With PET-OMat-S (machine-learned potential), we obtain for IrNi₂Si₆ (P3̄m1, #164) a volume of 14.1 Å³/atom.

Calculations on Cs₂O (Pnnm, #58) with PBEsol yield a volume of 31.6 Å³/atom. In the lab, Cs2O (R-3m) shows a volume of 33.10 Å³/atom (diffraction).

Calculations on Ga₂SeS (P6̄m2, #187) (ε_biax = -1% in the (0001) plane) with PBE+D3(BJ) yield a volume of 22.6 Å³/atom.

Calculations on La₂TiRuO₆ (P4/mmm, #123) with LDA yield a volume of 11.7 Å³/atom.